Computed values

Calculations on Ca₂TiSiO₆ in P4/mmm, no. 123 (-2.25% strain applied along the [001] axis) with GGA-PBE yield a mean strain normal to the load axis of 0.570 %.
With EAM (force field), we obtain for L10 NiFe in P4/mmm (+0.75% uniaxial strain along [001]) a softest optical mode frequency at q = 0 (negative if unstable) of 367.6 1/cm.
With PET-OMat-S (machine-learned potential), we obtain for ordered Ta₀.₅Nb₀.₅C in P6̄m2, no. 187 a G_Hill of 100.4 GPa, a VRH-averaged elastic modulus E of 268.1 GPa, an elastic constant C11 of 439.0 GPa, an elastic constant C12 of 174.8 GPa, an elastic constant C13 of 153.9 GPa and an elastic constant C33 of 604.4 GPa.
With GGA-PBEsol, we obtain for Ru5Co in P-6m2 a mean atomic volume of 12.9 Å3/atom.
With GGA-PBE, we obtain for HfTa4C5 in R-3m (-1% biaxial strain in the (0001) plane) a N(E) within ~0.2 eV of EF of 0.275 states/eV per atom.
Calculations on PdAuCu₂Sn₂ in Cmmm, no. 65 with GGA-PBEsol (remark: doubtful: it includes the strain energy of another functional's geometry) yield a total-energy difference E − E(ordered I4mm) of 2.493 meV per atom.
With GGA-PBEsol, we obtain for Mg₄Zn₄S₅Se₃ in R3m, no. 160 (-2% (0001) biaxial strain) a harmonic average of the effective mass of holes over crystal directions of 0.457 mₑ, an E_strained − E_unstrained of 6.674 meV per atom and an average in-plane stress (tensile positive) of -2.405 GPa.
With rev-vdW-DF2, we obtain for Pb₂Si₆C₇Ge in P3m1, no. 156 (-2.4% (0001) biaxial strain) (remark: doubtful) a c of 24.75 Å and an out-of-plane strain normal to (0001) of 0.134 %.
When Sn (diamond cubic (alpha-Sn), Fd-3m) is measured, the highest zone-centre phonon is 198 cm⁻¹ (film, 300 K, Raman spectroscopy). Calculations on α-Sn in Fd3̄m, no. 227 with LAK (remark: without LO-TO splitting) yield a highest phonon wavenumber at q = 0 (without LO–TO splitting) of 180 1/cm.
Calculations on ordered Hg₀.₅Zn₀.₅Te in P4̄m2, no. 115 (-2.25% strain applied along the [110] axis) with GGA-PBEsol yield an a-axis length of 4.412 Å, a c of 6.366 Å, a mass density of 6.988 g/cm^3, a mean NN distance of 2.683 Å, a minimum first-shell coordination distance d_min of Zn of 2.643 Å and a d_max from Zn to its first coordination shell of 2.643 Å.
Calculations on MgLaYO₄ in I4mm, no. 107 with GGA-PBE yield a CBM effective mass of 0.56 mₑ.
With rev-vdW-DF2, we obtain for GeBiSb₃Te₇ in P3m1, no. 156 a calculated energy band gap of 0.18 eV.
Calculations on open-framework Si (Si24) (+1.5% (100) biaxial strain) with GGA-PBEsol yield a d_max from Si to its first coordination shell of 2.402 Å and an out-of-plane strain normal to (100) of -0.669 %.
With GW (G₀W₀@PBE), we obtain for HfSnO₄ in P4̄m2, no. 115 a calculated min. direct gap of 3.320 eV.
With r2SCAN+D3(BJ), we obtain for NdAuPb in P63/mmc (remark: doubtful: it includes the strain energy of another functional's geometry) a heat of formation of -0.68 eV per atom.
Calculations on IrCoSi₂ in P2₁, no. 4 with SevenNet-0 (machine-learned potential) yield a mean atomic volume of 12.4 Å3/atom.
Calculations on ordered W₀.₅Mo₀.₅O₃ in P4/mmm, no. 123 with PET-OMat-S (machine-learned potential) yield a mean atomic volume of 14.1 Å3/atom.
Experiment gives GaN (P63mc) a volume of 11.52 Å³/atom (diffraction). With WC, we obtain for GaN a mean atomic volume of 11.4 Å3/atom.
Calculations on InGaBN₃ in Cm, no. 8 with PET-OMAD-S+D3(BJ) (machine-learned potential) yield a heat of formation of -0.46 eV per atom.
Calculations on WSSe in P3̄m1, no. 164 (+1.2% strain applied along the [11̄00] axis) with PBE+D3(BJ) yield an E_strained − E_unstrained of 1.659 meV per atom and a uniaxial stress (+ tensile, − compressive) of 2.516 GPa.
With PET-OMAD-S+D3(BJ) (machine-learned potential), we obtain for ordered W₀.₅Mo₀.₅S₂ in P6̄m2, no. 187 (+4.5% (0001) biaxial strain) an E_strained − E_unstrained of 59.08 meV per atom and an average in-plane stress (tensile positive) of 11.95 GPa.
With MACE-MPA-0 (machine-learned potential), we obtain for Zr₄Al₃C₆ in P6₃/mmc, no. 194 a mean atomic volume of 12.4 Å3/atom.
With GGA-PBEsol, we obtain for HfMoC in P3m1, no. 156 a N(E) within ~0.2 eV of EF of 0.666 states/eV per atom and a ⟨vF⟩ of 2.135 10⁵ m/s.
With GGA-PBE, we obtain for Na₂Ta₂O₃S₃ in R3, no. 146 a heat of formation of -1.63 eV per atom.
Calculations on WS₂ in P6₃/mmc, no. 194 (at 3 GPa) with rev-vdW-DF2 yield an enthalpy relative to the R3m phase of 0.00 meV per atom.
Calculations on PbSiCl₆ in P312, no. 149 ([112̄0], [0001] shear strain component = +1.5%) with MACE-MPA-0+D3(BJ) (machine-learned potential) yield an E_strained − E_unstrained of 0.019 meV per atom and a τ_shear of 0.013 GPa.
Calculations on Al₄Te₂SeS in P31m, no. 157 with PBE+D3(BJ) yield a harmonic average of the effective mass of holes over crystal directions of 0.335 mₑ and a total-energy difference E − E(ordered P3m1) of -3.463 meV per atom.
Calculations on Fe2Co in R32 (-2.25% biaxial strain in the (0001) plane, other dimensions held) with GGA-PBEsol yield a mean NN distance of 2.362 Å, a minimum first-shell coordination distance d_min of Fe of 2.362 Å and a d_max from Fe to its first coordination shell of 2.372 Å.
With GGA-PBE, we obtain for Co₂PtPd in P4mm, no. 99 a total magnetic moment per atom of 1.12 μB/atom.
With GGA-PBEsol, we obtain for CdSnNAs in R3m, no. 160 an a-axis length of 3.757 Å, a c of 20.58 Å, a mass density of 6.337 g/cm^3 and a mean NN distance of 2.326 Å.
Experiment gives AgBr (Fm-3m) a volume of 24.07 Å³/atom (diffraction). With GFN1-xTB (tight binding), we obtain for CsCl-type AgBr in Pm3̄m, no. 221 a mean atomic volume of 22.7 Å3/atom.
Calculations on Ti₃Co₃GeSi₂ in P6̄, no. 174 with r²SCAN yield a N(E) within ~0.2 eV of EF of 0.684 states/eV per atom.